compound, symmetry, system, method, remark, result, lab value
cristobalite-type boron orthophosphate, No. 82, external pressure of 3 GPa, PW91, doubtful, hole mass (harmonic mean over directions) 2.278 m_e, -
Mg₂CaAs₂, No. 164, external pressure of 3 GPa, DFT (LDA), -, volume 21.4 Å³ per atom, Mg2CaAs2 (P-3m1) at ambient pressure: volume 23.26 Å³/atom (diffraction)
gallium monophosphide, -, -, RPBE+D3, -, volume 21.1 Å³ per atom, volume 20.24 Å³/atom (diffraction)
LiAlSi, F-43m, -, MACE-MPA-0 (machine-learned potential), -, lowest optical phonon at the zone centre (negative if imaginary) 308.6 cm⁻¹, -
AlSb, F-43m, at 1 GPa, GW (G₀W₀@PBE), -, calculated band gap 1.68 eV, "AlSb (zincblende, F-43m) at ambient pressure: band gap 1.6 eV (0 K)"
AlGa₂P₃, No. 119, -, PBE+D3(BJ), -, volume 20.3 Å³ per atom, -
otavite (cadmium(II) carbonate), -, -, DFT-PBEsol, -, birefringence (extraordinary less ordinary index) -0.256, -
B3 zinc monoxide, -, "(001) plane strained biaxially by +2.4%, remaining dimensions unchanged", DFT-PBE, -, "energy relative to the unstrained cell 11.44 meV/atom; mean in-plane stress, positive in tension 5.939 GPa", -
elemental barium, No. 229, +1.2% [111] uniaxial strain, DFT (r2SCAN), -, "resistivity times mean free path, ρλ (in the basal plane) 26.80 10⁻¹⁶ Ω m²; resistivity times mean free path, ρλ (along c) 25.34 10⁻¹⁶ Ω m²; energy relative to the unstrained cell 0.595 meV/atom; uniaxial stress, positive in tension 0.238 GPa", -
fcc calcium metal, No. 225, -1.5% (001) biaxial strain, PET-OMAD-S (machine-learned potential), -, volume 40.1 Å³ per atom, unstrained Ca (Fm-3m): volume 43.34 Å³/atom (diffraction)
InGaAlP3, P3m1, -, DFT-PBEsol, -, electron effective mass 0.13 electron masses, -
rutile germanium(IV) oxide, -, external pressure of 6 GPa, DFT-PBE, -, hole mass (harmonic mean over directions) 1.306 m_e, -
ilmenite sodium metaantimonate, No. 148, -, PET-OMAD-S (machine-learned potential), -, bulk modulus 75 GPa, -
B₃N₂P, No. 119, -, DFT-PBEsol, -, elastic Debye temperature 1451 K, -
Ca₂PI, No. 166, -, DFT-PBEsol, -, calculated smallest direct gap 1.755 eV, -
RbO₃Cl, No. 160, -, GW (G₀W₀@PBEsol), -, calculated band gap 8.67 eV, -
VTi₂C₃, No. 139, -, DFT-PBEsol, -, "resistivity times mean free path, ρλ (in the basal plane) 11.82 10⁻¹⁶ Ω m²; resistivity times mean free path, ρλ (along c) 11.28 10⁻¹⁶ Ω m²; Poisson's ratio (Hill average) 0.212; longitudinal speed of sound in a polycrystal 10.22 km/s; transverse speed of sound in a polycrystal 6.179 km/s; elastic Debye temperature 960.9 K", -
Al₂AuCo, No. 225, -, DFT-PBE, -, density of states within about 0.2 eV of the Fermi level 0.633 states/eV per atom; mean Fermi velocity 4.929 10⁵ m/s, -
tetragonal titanium(II) hydride, -, external pressure of 2.5 GPa, CHGNet 0.3.0 (machine-learned potential), doubtful: it relaxed to a cell whose proportions differ from the given one's by over 8%, volume 7.1 Å³ per atom, TiH2 (I4/mmm) at ambient pressure: volume 7.25 Å³/atom (diffraction)
WAlCN, No. 156, -, DFT-PBE, -, volume 12.0 Å³ per atom, -
Nb₃Sb, No. 223, -2.4% [001] uniaxial strain, DFT-PBEsol, -, "energy relative to the unstrained cell 9.242 meV/atom; uniaxial stress, positive in tension -7.104 GPa", -
SnSi₇, No. 156, -, PET-OMAD-S (machine-learned potential), -, volume 21.6 Å³ per atom, -
B1 lead monoselenide, -, -, DFT (LDA), doubtful: the gap is so narrow that the bands may be crossed or inverted, calculated smallest direct gap 0.040 eV, "smallest direct gap 0.29 eV (rocksalt, 300 K, direct)"
indium mononitride, -, -1.5% (0001) biaxial strain, PBEsol on HSE06 bands + SOC, -, "electron mobility at 300 K (mean over directions) 4183 cm²/(V s); electron mobility at 300 K (in the strained plane, on average) 3863 cm²/(V s); electron mobility at 300 K (normal to the strained plane) 4822 cm²/(V s); hole mobility at 300 K (mean over directions) 61.77 cm²/(V s); hole mobility at 300 K (in the strained plane, on average) 67.54 cm²/(V s); hole mobility at 300 K (normal to the strained plane) 50.22 cm²/(V s)", "InN (wurtzite, P63mc): electron mobility 3200 cm²/(V s) (298 K, low doping); unstrained InN (wurtzite, P63mc): hole mobility 30 cm²/(V s) (300 K)"
AlInSc₂N₄, No. 166, -, DFT-PBE, -, calculated band gap 1.38 eV, -
zinc-blende ZnS, F-43m, +1.6% biaxial strain in the (001) plane, GW (G₀W₀@PBE), -, calculated smallest direct gap 3.242 eV, "unstrained ZnS (β, F-43m): band gap 3.6 eV (0 K)"
lonsdaleite (carbon), -, -, DFT (r2SCAN), -, calculated smallest direct gap 5.187 eV, "C (diamond, Fd-3m): smallest direct gap 7.12 eV (single crystal, 133 K, reflectance)"
B2NP, Amm2, -, PBE+D3(BJ), doubtful: the gap is so narrow that the bands may be inverted, electron effective mass 0.59 electron masses, -
common salt, -, -0.8% [110] uniaxial strain, DFT-PBEsol, -, "energy relative to the unstrained cell 0.227 meV/atom; uniaxial stress, positive in tension -0.276 GPa", -
RhAl, No. 166, -, PET-OMAD-S (machine-learned potential), -, Poisson's ratio (Hill average) 0.278; longitudinal speed of sound in a polycrystal 6.257 km/s; transverse speed of sound in a polycrystal 3.469 km/s; elastic Debye temperature 488.1 K, -
omega-phase titanium, -, -, GFN1-xTB (tight binding), without LO-TO splitting, highest zone-center phonon 281 cm⁻¹, -
CsCl-type TlCa, -, -, DFT (LDA), -, density of states within about 0.2 eV of the Fermi level 0.458 states/eV per atom; mean Fermi velocity 9.251 10⁵ m/s; shear modulus (Hill average) 24.02 GPa; Young's modulus (Hill average) 60.83 GPa; elastic constant C11 60.26 GPa; elastic constant C12 34.87 GPa, -